DFT results

compound  space group  system  functional  remark  result  measured
ordered Si₂.₅Ge₁.₅C  Cm  -  r2SCAN  -  electronic density of states near the Fermi level (within about 0.2 eV) 0.099 states/eV per atom  -
hexagonal CdS  -  -  HSE06  -  calculated largest gap near EF 2.277 eV; calculated occupied-unoccupied gap 2.277 eV  band gap 2.42 eV (bulk)
CsCl-type AlNi(110) surface  -  film thickness 8.2 Å  optB86b-vdW  doubtful: it includes the strain energy of another functional's geometry  surface energy 1.87 J/m^2  -
Au₃Na₂KSb₂  R3m  -  PET-MAD-S 1.6 (machine-learned potential)  doubtful: the cell and its end members may not have kept one structure  energy of mixing ΔE_mix (reference states: K₃Au₃Sb₂ and Na₃Au₃Sb₂, both in space group R-3m) 34.97 meV/atom  -
InGa3Se2S2  P3m1  -  HSE06@PBE  -  calculated energy gap 1.58 eV  -
MgPbO2  P4mm  sheet, 2 layers  HSE06@PBE  -  calculated energy gap 3.36 eV  -
rocksalt TiC  -  Hf substituting for Ti (Hf_Ti), substituted fraction x = 1/16  r2SCAN  -  a 4.355 angstrom; average bond length at the dopant site (6 nearest neighbors) 2.223 angstrom; relative change in volume per atom 1.540 %  -
In₅AlP₃As₃  Cm  -  PBE  -  mean interatomic distance between aluminum and its 4 nearest neighbouring atoms 2.446 angstrom; mean interatomic distance between indium and its 4 nearest neighbouring atoms 2.621 angstrom  -
YLa(11-20) surface  R3m  film thickness 7.4 Å  rev-vdW-DF2  doubtful: it includes the strain energy of another functional's geometry  surface energy 1.03 J/m^2  -
NiCoSi₂(001) surface  P2₁  film thickness 13.3 Å  PET-OMAD-S (machine-learned potential)  -  surface energy 1.36 J/m^2  -
SrIn₃(0001) surface  P6₃/mmc  film thickness 10.0 Å  PBEsol  -  calculated energy gap 0.00 eV  -
WMoGe2Si2  C2/m  (110) surface, 6.0 Å film  PBEsol  -  surface energy 2.15 J/m^2  -
Cr2O3  R-3c  Zn substituting for Cr, 1 in 16  r2SCAN  -  total spin magnetic moment of the cell 2 Bohr magnetons; largest atomic spin magnetic moment 2.804 Bohr magnetons  -
ZrMoWN3  Cmc21  -  r2SCAN  -  mean interatomic distance between tungsten and its 6 nearest neighbouring atoms 2.228 angstrom  -
Al₃Ga₅InSb₃As₆  P31m  -  r2SCAN  doubtful: it includes the strain energy of another functional's geometry  energy of mixing ΔE_mix (reference states: Ga₂AlSbAs₂ and In₂AlSbAs₂, both in space group P3m1) -7.519 meV/atom  -
InSc₂N₃(100) surface  C2/m  film thickness 9.6 Å  PBEsol  -  mean NN distance 2.141 angstrom; film thickness measured between the outermost atomic centers 8.067 angstrom; closest atom–atom distance 2.053 angstrom  -
Cd₆Se₅S  P31m  -  PBEsol+D3  -  calculated energy gap 0.85 eV  -
MoTe₄Br  P-1  -  r2SCAN  doubtful  orientationally averaged effective hole mass (harmonic average) 0.856 m₀  -
G-phase Al₁₂Mn  -  Si substituting for Al (Si_Al), substituted fraction x = 1/24  r2SCAN  -  substitutional energy 0.39 eV  -
ordered PbS₀.₅Se₀.₅  R-3m  neutral antisite S on the Se sublattice (S_Se), +1.5% equibiaxial strain in (0001) ∥ cubic {111}, supercell size: 28 atoms  PBEsol  -  calculated occupied-unoccupied gap 0.056 eV  -
γ-InSe  R3m  sheet, 2 layers  rev-vdW-DF2  -  electron affinity χ 4.88 eV  InSe (layered, R3m): electron affinity 4.45 eV (few layers)
MgO  -  neutral native O interstitial (Oᵢ), Mg-rich limit, 54-atom supercell  LDA  doubtful: it includes the strain energy of another functional's geometry  ΔEf 7.95 eV  -
CoFe₃  Pmma  -  PBEsol  -  DOS spin polarization near EF -2.77 %; largest atomic spin magnetic moment 2.618 Bohr magnetons  -
2H-SnS₂  P-3m1  sheet, thickness of 5 layers  HSEsol  -  electron affinity χ 5.11 eV  SnS2 (P-3m1): electron affinity 4.16 eV (single crystal, 300 K, slight surface contamination, possible band bending, XPS and IPES)
La₄Sb₃  I-43d  Pb substituting for Sb (Pb_Sb), 8.33% Pb doping  PBEsol  -  electronic density of states near the Fermi level (within about 0.4 eV) 0.899 states/eV per atom  -
Pb₄InTe₅  I4/mmm  -  r2SCAN  -  electronic density of states near the Fermi level (within about 0.2 eV) 0.143 states/eV per atom  -
RuFe2Ni3  P4/mmm  -  PET-OMat-S (machine-learned potential)  -  volume 11.7 Å3/atom  -
NbCoPb  F-43m  -  MACE-MPA-0 (machine-learned potential)  without LO-TO splitting  highest optical phonon frequency at Γ 230 cm⁻¹  -
CrB-type CaSi(001) surface  -  film thickness 9.7 Å  PET-OMat-S (machine-learned potential)  -  surface energy 0.84 J/m^2  -
MoSeTe  P-3m1  neutral missing Se atom (v_Se), 24-atom supercell, +1.2% in-plane biaxial strain, (0001)-oriented in the ordered crystal's frame, pure-element reservoirs  r2SCAN  doubtful: it includes the strain energy of another functional's geometry  ΔEf 3.35 eV  -
Cr₂ThSi₂  I4/mmm  neutral native Th interstitial (Thᵢ), pure-element reservoirs, 25-atom supercell  PBEsol  -  ΔEf 7.41 eV  -
ordered Mg₀.₅Zn₀.₅Al₂O₄  I-4m2  Pb substituting for Al (Pb_Al), substituted fraction x = 1/8  PBE  doubtful  total spin magnetic moment of the cell 0.240 Bohr magnetons; largest atomic spin magnetic moment 0.063 Bohr magnetons  -